Fe3Pt2Pd in P4/mmm (spins up-up-down) was studied in WC, where its calculated band gap equals 0.00 eV.

Within GGA-PBEsol, AgIn$_4$ in R$\bar{3}$m is found to have a calculated band gap of 0.00 eV.

Rh$_6$PdCu in C2/m ((001) plane strained biaxially by +1.5%) was studied in HISS, where its calculated band gap equals 0.00 eV.

In the lab, AgCNS (C2/c) shows a band gap of 3.4 eV (powder, nanostructure, diffuse reflectance). Within HSE, orthorhombic AgCNS (+1% strain applied along the [001] axis) is found to have a calculated band gap of 3.59 eV.

Within GGA-PBEsol, Sc$_3$AlO in Pm$\bar{3}$m ((111) plane strained biaxially by +3%) is found to have a calculated band gap of 0.00 eV.

Within HSE, HfPtSe$_2$Te$_2$ in P$\bar{3}$m1 is found to have a calculated band gap of 0.00 eV.

Within r²SCAN, Ni$_2$In in Pnma (+1.5% [001] uniaxial strain, lateral dimensions fixed) is found to have a calculated band gap of 0.00 eV.

Experimentally, UPd2Al3 (P6/mmm) has a band gap of 0 eV (a metal, no gap). intermetallic UPd2Al3 in P6/mmm was studied in HSE (remark: not the ground state), where its calculated band gap equals 0.00 eV.